First-principles data

Experimentally, Sr2SiS4 (P21/m) has a density of 3.18 g/cm³ (monoclinic, direct density measurement). With hybrid DFT (HSE06), we obtain for monoclinic Sr₂SiS₄ (P2₁/m) a lattice constant a of 6.616 Å, a lattice constant b of 6.661 Å, a lattice constant c of 8.258 Å, a density of 3.183 g/cm³, a mean distance to the nearest neighbour of 2.367 Å and a β of the conventional cell of 108.1 °.
Calculations on SrCa3Te2S2 (Cmmm) (+0.75% biaxial strain in the (001) plane) with DFT (r2SCAN) yield a lattice constant a of 8.731 Å, a lattice constant b of 12.53 Å, a lattice constant c of 4.315 Å, a density of 3.710 g/cm³, a mean distance to the nearest neighbour of 3.058 Å and a shortest distance from Sr to its first shell of neighbours of 3.116 Å.
Calculations on hexagonal Nd₂AuZnSi₂ (neodymium gold zinc silicide) (P6̄m2) (at 2 gigapascals) with DFT-PBEsol yield a lattice constant a of 4.235 Å, a lattice constant c of 7.953 Å, a density of 8.162 g/cm³, a mean distance to the nearest neighbour of 2.675 Å, a shortest distance from Si to its first shell of neighbours of 2.445 Å and a longest distance from Si to its first shell of neighbours of 2.445 Å.
Experiment gives unstrained AgAlO2 (3-layer polytype, R-3m) a = 2.887, c = 18.316 Å (powder XRD). Calculations on delafossite silver aluminium oxide (R3̄m) (-0.75% equibiaxial strain in (101̄0)) with DFT (r2SCAN) yield a lattice constant a of 2.882 Å, a lattice constant c of 18.24 Å, a density of 6.370 g/cm³, a mean distance to the nearest neighbour of 1.953 Å, a shortest distance from Ag to its first shell of neighbours of 2.093 Å and a longest distance from Ag to its first shell of neighbours of 2.093 Å.